crystal; symmetry; method; result; experiment
1:2 ordered perovskite Ta2MgBa3O9; -; rVV10; cell volume per atom 14.1 Å³ per atom; volume = 13.65 Å³/atom (diffraction)
tetragonal TlInTe2; I4/mcm; PBE0; calculated smallest direct gap 1.80 eV; -